compound  symmetry  case  theory  remark  result  measured
ordered Na$_{0.5}$Li$_{0.5}$O  P3m1  -  r2SCAN meta-GGA  -  volume 10.3 Å³ per atom  -
ordered Cd$_{0.25}$Mg$_{0.75}$O  Cm  strained +5.4% in shear between [010] and [001]  WC  -  energy relative to the unstrained cell 3.816 meV/atom; shear stress 1.726 GPa  -
vanadium cobalt silicide VCoSi  F$\bar{4}$3m  (001) in-plane biaxial strain of +2%  r2SCAN meta-GGA  -  volume 13.3 Å³ per atom  unstrained VCoSi (Pnma): volume 12.23 Å³/atom (293 K, diffraction)
GePt$_{6}$Si$_{2}$  P$\bar{6}$  P = 9 GPa  revPBE  -  calculated band gap 0.00 eV  -
AlB2N2P  Amm2  -  r2SCAN+rVV10  doubtful  hole mass (harmonic mean over directions) 0.651 m_e  -
ordered Ge$_{0.25}$Si$_{0.75}$  P2$_{1}$/m  P = 3 GPa  DFT (PBE)  -  volume 20.4 Å³ per atom  -
gallium aluminum fluoride GaAl$_{2}$F$_{9}$  P4/mmm  -  DFT (PBEsol)  -  mean electron effective mass 0.65 electron masses  -
indium gallium aluminum sulfide In$_{2}$GaAlS$_{6}$  Cm  -  DFT (PBEsol)  -  calculated band gap 1.01 eV  -
rubidium potassium titanium chloride RbKTiCl$_{6}$  F$\bar{4}$3m  uniaxial strain ∥ [001]: -0.5%  PET-OMAD-S (machine-learned potential)  -  volume 26.3 Å³ per atom  -
vacancy-ordered double perovskite cesium chlorostannate  -  -  DFT (PBE)  -  mean electron effective mass 0.68 electron masses  -
cubic perovskite calcium titanium trioxide  -  -  B3LYP  -  calculated band gap 3.75 eV  CaTiO3 (Pnma): band gap 3.4 eV (n-type)
Ge$_{2}$HfO$_{8}$Zr  I$\bar{4}$  -  PBEsol+U  -  calculated band gap 3.85 eV  -
strontium titanium hafnium oxide Sr$_{3}$Ti$_{2}$HfO$_{9}$  P4/mmm  -  DFT-LDA  -  volume 12.2 Å³ per atom  -
Nb$_{2}$VNi$_{9}$ intermetallic  P6$_{3}$mc  -  DFT (PBE)  -  volume 12.2 Å³ per atom  -
In$_{3}$Sn intermetallic  Cmmm  (010) in-plane biaxial strain of -1.5%  PET-OMAD-S (machine-learned potential)  doubtful: it relaxed to a cell whose proportions differ from the given one's by over 8%  energy relative to the unstrained cell 0.327 meV/atom; mean in-plane stress, positive in tension -0.151 GPa  -
MgO  Fm-3m  +3% biaxial strain in the (001) plane  DFT (PBE)  without LO-TO splitting  highest zone-center phonon frequency 433 cm⁻¹  unstrained MgO (rocksalt, Fm-3m): highest zone-centre phonon 396 cm⁻¹ (single crystal, 300 K, infrared spectroscopic ellipsometry)
Ruddlesden-Popper O$_{4}$Sr$_{2}$Zr  I4/mmm  (001) in-plane biaxial strain of +2.4%  DFT (PBE)  -  volume 16.2 Å³ per atom  -
Rb2AgInCl6 double perovskite  Fm-3m, No. 225  on the lattice of Cs2AgInCl6  DFT (PBEsol)  doubtful  mean electronic relative permittivity 3.795; long-wavelength refractive index (mean over directions) 1.948  -
magnesium zinc oxide Mg$_{5}$ZnO$_{6}$  Cm  -  r2SCAN meta-GGA  -  hole mass (harmonic mean over directions) 2.548 m_e  -
PtFeCo$_{3}$Ni$_{3}$ intermetallic  P4mm  (001) in-plane biaxial strain of -0.5%  DFT (PBE)  -  density of states within about 0.2 eV of the Fermi level 1.143 states/eV per atom; spin polarisation near the Fermi level -65.70 %; largest spin moment on one atom 2.726 μB; energy relative to the unstrained cell 0.602 meV/atom; mean in-plane stress, positive in tension -1.318 GPa  -
HfMoTi2O8  Cmm2  -  MS2  -  density of states within about 0.4 eV of the Fermi level 0.190 states/eV per atom; spin polarisation near the Fermi level 82.46 %; largest spin moment on one atom 1.465 μB  -
Mg2TiSiO6  R3  +3% uniaxial strain along [0001]  r2SCAN meta-GGA  doubtful: it includes the strain energy of another functional's geometry  energy relative to the unstrained cell 13.51 meV/atom  -
MoS2  -  sheet, +1% biaxial strain in its plane  DFT (PBEsol)  -  electron affinity 4.34 eV  -
sillimanite (Al$_{2}$O$_{5}$Si)  -  (100) in-plane biaxial strain of -0.8%  r2SCAN meta-GGA  -  calculated smallest direct gap 6.196 eV  unstrained Al2O5Si (Pnma): band gap 9.1 eV (single crystal, XPS valence edge plus core-level electron energy loss onset)
ScGeBi3Se7  P3m1  -  HSE06 hybrid DFT  -  calculated band gap 1.12 eV  -
AsBe$_{2}$BiK$_{2}$  P$\bar{6}$m2  -  DFT (PBEsol)  -  shear modulus (Hill average) 24.81 GPa; Young's modulus (Hill average) 59.94 GPa; elastic constant C11 99.70 GPa; elastic constant C12 28.19 GPa; elastic constant C13 7.71 GPa  -
corundum-type dirhodium trioxide  -  (10$\bar{1}$0) in-plane biaxial strain of +1%  MACE-MPA-0+D3(BJ) (machine-learned potential)  -  energy relative to the unstrained cell 1.966 meV/atom; mean in-plane stress, positive in tension 2.905 GPa  -
Ge$_{3}$SeTe$_{2}$  C2/m  P = 1 GPa  DFT (PBEsol)  -  volume 23.8 Å³ per atom  -
zinc tin oxide ZnSn$_{5}$O$_{6}$  P4mm  -  PBE+D3(BJ)  -  density 6.040 g/cm³; mean distance to the nearest neighbour 2.185 Å; lattice constant a 3.862 Å; lattice constant c 13.91 Å; mean distance from the Zn site to its 4 nearest neighbours 2.004 Å  -
CLYC (caesium lithium yttrium chloride)  -  -  PET-OMAD-S+D3(BJ) (machine-learned potential)  without LO-TO splitting  highest zone-center phonon frequency 296 cm⁻¹  -
scandium orthoaluminate  C2/m  (001) in-plane biaxial strain of +1.6%  MACE-MPA-0 (machine-learned potential)  -  energy relative to the unstrained cell 6.114 meV/atom; mean in-plane stress, positive in tension 5.182 GPa  -
CSi$_{7}$  Pm  uniaxial strain ∥ [100]: -4.5%  r2SCAN meta-GGA  -  longest distance from C to its first shell of neighbours 2.084 Å; mean transverse strain 0.687 %  -